DFT results

zinc-blende AlAs [F-43m] / DFT (r2SCAN) / volume per atom: 23 A^3/atom; vs experiment: volume 22.67 Å³/atom (diffraction)
In3P2N [I-4m2] / DFT (LDA) / enthalpy of formation: -0.1 eV per atom
rock-salt ZnO / SCAN / calculated energy gap: 1.5 eV; vs experiment: ZnO (P63mc): band gap 3.2 eV (300 K)
YNaSe₂ [No. 166], -1.6% isotropic strain within the (0001) plane / DFT-PBEsol / cell parameter a: 4.020 Å / cell length c: 20.95 Å / crystal density: 4.583 g cm⁻³ / nearest-neighbor distance averaged over all atoms: 2.868 Å / shortest Se–X distance (X in the first shell): 2.830 Å / longest center-to-vertex distance in the Se coordination polyhedron: 2.983 Å; vs experiment: unstrained YNaSe2 (α-NaFeO2 type, R-3m): a = 4.118, c = 20.82 Å (hexagonal axes)
wurtzite BP, +0.8% isotropic strain within the (112̄0) plane / DFT-PBEsol / hole eff. mass (directional harmonic avg.): 0.362 m0 / G_H: 160.7 GPa / Young's modulus (Voigt–Reuss–Hill average): 361.6 GPa / E(ε) − E(0): 2.038 meV/atom / direction-averaged in-plane stress σ_ip (positive for tension): 3.546 GPa; vs experiment: unstrained BP (F-43m): shear modulus 136 GPa, Young's modulus 324 GPa
rutile SnO₂ [No. 136], +3% biaxial strain in (001), no Poisson relaxation / mBJ / CBM effective mass: 0.27 m0; vs experiment: unstrained SnO2 (P42/mnm): electron mass 0.3 m_e (density-of-states)
tetragonal VLaO₄ / DFT-PBEsol / elastic stiffness c44: 34.36 GPa / max. Γ phonon freq. (computed cell): 869.3 cm⁻¹ / ν (Hill average): 0.364 / longitudinal sound speed in the polycrystalline material: 5.882 km/s / isotropic aggregate V_S: 2.721 km/s / θ_D from the mean sound velocity: 370.6 K
Ru2CuAl [I-4m2] / DFT (r2SCAN) / elastic stiffness c13: 213.2 GPa / elastic stiffness c33: 274.8 GPa / elastic stiffness c44: 112.6 GPa / isotropically averaged Drude plasma energy: 4.102 eV / intraband plasma frequency ω_p (E ∥ ab): 4.233 eV / Drude plasma energy ħω_p along the c axis: 3.825 eV
CdHgS₂ [No. 156], keeping the HgZnS₂ lattice / HSE06@PBE / calculated direct gap E_g,dir: 1.377 eV
face-centered cubic Pd, under 8 GPa pressure / AM05 / DOS within ~0.2 eV of E_F: 2.057 states/eV per atom / mean carrier speed at the Fermi energy: 3.094 10⁵ m/s / isotropically averaged Drude plasma energy: 7.738 eV / ρ × λ (directional average): 3.937 10⁻¹⁶ Ω m²; vs experiment: Pd (Fm-3m) at ambient pressure: plasma energy 6.5 eV (crystalline, Drude fit)
NaRbBr₂ [No. 123] / DFT-PBEsol (remark: doubtful: the cell and its end members may not have kept one structure) / energy of mixing ΔE_mix (reference states: NaBr and RbBr, both in space group Fm3̄m): 74.95 meV/atom
alpha-Pt₂Si, under +3.38% shear between [100] and [001] / DFT (r2SCAN) / frequency of the lowest Γ-point optical mode (negative values denote imaginary frequencies): 137.0 cm⁻¹